{"compound": "tetragonal Al3BN2P2", "space_group": "P-4m2", "system": "+2.4% biaxial strain in the (001) plane, other dimensions held", "method": "HISS", "remark": "without LO-TO splitting", "highest Γ-point phonon frequency [cm⁻¹]": 738}
{"compound": "cubic GaCo2Ge", "space_group": "Fm-3m", "system": "+1.5% biaxial strain in the (001) plane", "method": "r²SCAN", "volume per atom [Å3/atom]": 12.0}
{"compound": "kagome-staircase nickel orthovanadate", "experiment": "volume = 10.65 Å³/atom (diffraction)", "method": "HSE06", "volume per atom [Å3/atom]": 10.7}
{"compound": "Ba2IrZnO6", "space_group": "Fm-3m", "system": "-1% biaxial strain in the (001) plane", "method": "vdW-DF-cx", "remark": "not the ground state", "net magnetization [μB per atom]": 0.26}
{"compound": "tetragonal CdZnPt8Co2", "space_group": "I4/mmm", "system": "at 5 GPa", "method": "MACE-MPA-0 (machine-learned potential)", "remark": "without LO-TO splitting", "highest Γ-point phonon frequency [cm⁻¹]": 220}
{"compound": "hexagonal NiCu3", "space_group": "P63/mmc", "method": "PBEsol", "formation energy per atom [eV per atom]": 0.02}
{"compound": "W3MoS3Se5", "space_group": "P3m1", "system": "at 1.5 GPa", "method": "GFN1-xTB (tight binding)", "lowest Γ-point phonon frequency excluding acoustic modes (imaginary reported as negative) [cm⁻¹]": 18.00}
{"compound": "tetragonal AuNa2PO4", "space_group": "I-42m", "method": "PBEsol", "electron effective mass m* [m_e]": 0.45}
{"compound": "trigonal Zn5MgO6", "space_group": "P3m1", "method": "r²SCAN", "lowest Γ-point phonon frequency excluding acoustic modes (imaginary reported as negative) [cm⁻¹]": 53.46, "direction-averaged lattice contribution to the thermal conductivity at room temperature [W/(m·K)]": 32.85, "phonon thermal conductivity perpendicular to the c-axis at room temperature [W/(m·K)]": 37.90, "direction-averaged lattice contribution to the thermal conductivity at room temperature with every element isotopically pure [W/(m·K)]": 35.77}
{"compound": "tetragonal gallium orthoniobate", "space_group": "I-4", "system": "+2% uniaxial strain along [110]", "experiment": "unstrained GaNbO4 (C2): volume = 12.59 Å³/atom (diffraction)", "method": "r²SCAN", "volume per atom [Å3/atom]": 25.0}
{"compound": "CdHg2Zn2Te5", "space_group": "I-4m2", "method": "r²SCAN", "volume per atom [Å3/atom]": 32.5}
{"compound": "tetragonal CuSr2O4", "space_group": "I4/mmm", "method": "HISS", "remark": "without LO-TO splitting", "highest Γ-point phonon frequency [cm⁻¹]": 554}
{"compound": "monoclinic In2CuPdAu2", "space_group": "C2", "method": "LDA", "remark": "doubtful: it includes the strain energy of another functional's geometry", "formation energy per atom [eV per atom]": -0.20}
{"compound": "trigonal Zn5Cd2MgSe8", "space_group": "P3m1", "method": "PBEsol", "formation energy per atom [eV per atom]": -0.69}
{"compound": "orthorhombic In4P3Sb", "space_group": "Amm2", "system": "+1.5% biaxial strain in the (100) plane, other dimensions held", "method": "LDA", "E_strained − E_unstrained [meV per atom]": 5.490, "average in-plane stress (tensile positive) [GPa]": 2.094}
{"compound": "rhombohedral AuAg4Ca", "space_group": "R3m", "method": "PET-OMAD-S (machine-learned potential)", "bulk modulus K [GPa]": 88}
{"compound": "SrMgNH", "space_group": "R3m", "method": "r²SCAN", "remark": "doubtful", "hole effective mass (harmonic mean over directions) [m_e]": 2.050}
{"compound": "monoclinic GaIn2AsSb2", "space_group": "Cm", "method": "PBEsol", "mean density of states in a window of roughly ±0.2 eV centred on EF [states/eV per atom]": 0.390, "Hill shear modulus [GPa]": 25.95, "polycrystalline Young's modulus (Hill) [GPa]": 68.08, "Poisson's ratio from the Hill-averaged bulk and shear moduli": 0.312, "polycrystalline P-wave velocity [km/s]": 3.644, "transverse sound velocity vt of the polycrystalline aggregate [km/s]": 1.906}
{"compound": "monoclinic Ag2RbK3Sb2", "space_group": "Pm", "method": "MACE-MPA-0 (machine-learned potential)", "remark": "without LO-TO splitting", "highest Γ-point phonon frequency [cm⁻¹]": 187}
{"compound": "tetragonal NiCoZr4", "space_group": "I422", "method": "PET-OMat-S (machine-learned potential)", "volume per atom [Å3/atom]": 18.4}
{"compound": "tetragonal RbClF", "space_group": "I4/mmm", "method": "PBEsol", "volume per atom [Å3/atom]": 24.3}
{"compound": "monoclinic SnPb2MgS4", "space_group": "P2/m", "system": "+1.2% uniaxial strain along [100]", "method": "PET-OMat-S (machine-learned potential)", "E_strained − E_unstrained [meV per atom]": 0.624, "uniaxial stress (+ tensile, − compressive) [GPa]": 0.692}
{"compound": "tetragonal V2HfO4", "space_group": "I41/amd", "method": "r²SCAN", "calculated electronic band gap [eV]": 1.74}
{"compound": "Cd3MnSe4", "space_group": "R3m", "method": "HSE12s", "remark": "not the ground state", "electron effective mass m* [m_e]": 0.12}